Q: What does rVV10 give for Bi3GaSe6 (R3m)?
A: The volume is 28.1 Å³ per atom.

Task: estimate the DFT-PBEsol result for Mg2LiTlSe4 (Cm).
Answer: volume 26.4 Å³ per atom

Q: What does r2SCAN+D3(BJ) give for CrSiTe3 (R-3) (+2.4% uniaxial strain along [1-100])?
A: The volume is 28.0 Å³ per atom.

Experiment gives Pt3Pb (Pm-3m) a volume of 16.71 Å³/atom (diffraction).
Q: What does BEEF-vdW give for L12 Pt3Pb (Pm-3m)?
A: The volume is 18.0 Å³ per atom.

Q: What does DFT-PBEsol give for ordered Cs0.5Rb0.5CdP (P4mm) (+1.6% (001) biaxial strain)?
A: The volume is 28.3 Å³ per atom.

Task: estimate the DFT-HSE06 result for PbZn4SSe4 (R3m).
Answer: volume 25.0 Å³ per atom

Q: What does PET-MAD-S 1.6+D3(BJ) (machine-learned potential) give for MgZnO2 (R3m) (at 5 GPa)?
A: The volume is 11.3 Å³ per atom.

Q: What does WC give for CsAuF4 (cesium tetrafluoroaurate(III)) (Immm)?
A: The volume is 18.4 Å³ per atom.

Q: What does r2SCANh give for BaCa2P2 (P-3m1) (-1.5% uniaxial strain parallel to [11-20])?
A: The volume is 30.7 Å³ per atom.

Task: estimate the DFT-PBEsol result for ordered Sn0.2Si0.4Ge0.4 (Cm).
Answer: volume 23.6 Å³ per atom

Task: estimate the N12 result for CsK2In2I5 (C2/m).
Answer: volume 46.7 Å³ per atom

Experiment gives TaN (P-62m) a volume of 11.34 Å³/atom (diffraction).
Task: estimate the DFT-PBEsol result for epsilon-tantalum(III) nitride (P-62m).
Answer: volume 11.2 Å³ per atom

Q: What does PET-OMAD-S (machine-learned potential) give for ordered Zr0.5Ti0.5ZnSi2 (P4mm)?
A: The volume is 14.7 Å³ per atom.

Q: What does DFT-r2SCAN give for GaCuOS (R-3m)?
A: The volume is 12.8 Å³ per atom.

Q: What does B3LYP+SOC give for ordered CdSnAs0.5Sb1.5 (C2)?
A: The volume is 35.0 Å³ per atom.

Task: estimate the DFT-r2SCAN result for CaV2O6 (calcium metavanadate) (C2/m).
Answer: volume 14.2 Å³ per atom

Task: estimate the DFT-PBEsol result for MgZn2S3 (Imm2).
Answer: volume 20.3 Å³ per atom

Q: What does DFT-r2SCAN give for AgNiP (I4/mmm)?
A: The volume is 14.3 Å³ per atom.

Q: What does DFT-PBEsol give for NaHf2N3 (P-3m1)?
A: The volume is 12.5 Å³ per atom.

Q: What does MS1 give for K2BaCd2O4 (C2/m)?
A: The volume is 20.4 Å³ per atom.

Q: What does DFT-HSE06 give for VCuSe2 (P63mc)?
A: The volume is 17.2 Å³ per atom.

Experiment gives Rb2TiCl6 (Fm-3m) a volume of 27.13 Å³/atom (diffraction).
Q: What does DFT-r2SCAN give for vacancy-ordered double perovskite Rb2TiCl6 (Fm-3m)?
A: The volume is 27.8 Å³ per atom.

Q: What does PET-MAD-S 1.6 (machine-learned potential) give for ordered Ge0.75Si0.25 (P-6m2)?
A: The volume is 22.2 Å³ per atom.

Q: What does mBEEF give for AlB3N4 (P-4m2)?
A: The volume is 6.9 Å³ per atom.

In experiments on unstrained CaSnO3 (R-3), the volume is 13.29 Å³/atom (diffraction).
Task: estimate the CAM-B3LYP result for CaSnO3 (R-3) (-1% uniaxial strain along [11-20]).
Answer: volume 13.3 Å³ per atom

Task: estimate the mBEEF result for Ti3Mo3Ge2Si (P-62m) (+2% uniaxial strain parallel to [0001]).
Answer: volume 15.3 Å³ per atom

Q: What does DFT-PBEsol give for Ga2NAs (P3m1) (+1.5% (11-20) biaxial strain)?
A: The volume is 16.8 Å³ per atom.

Q: What does DFT-PBEsol give for ordered Ga0.5Al0.5P0.25Sb0.75 (Amm2)?
A: The volume is 26.6 Å³ per atom.

Q: What does r2SCAN+D3(BJ)-ATM give for Hf2In2N (R-3m)?
A: The volume is 18.5 Å³ per atom.

Task: estimate the MACE-MPA-0 (machine-learned potential) result for Ca3CuAl3Si2 (P-62m).
Answer: volume 19.8 Å³ per atom

Task: estimate the optPBE-vdW result for CdSiS3 (R-3).
Answer: volume 19.7 Å³ per atom

Experiment gives P (Cmce) a volume of 19.03 Å³/atom (293 K, diffraction).
Task: estimate the PBEsol+D3(BJ) result for P (elemental phosphorus) (R-3m).
Answer: volume 19.8 Å³ per atom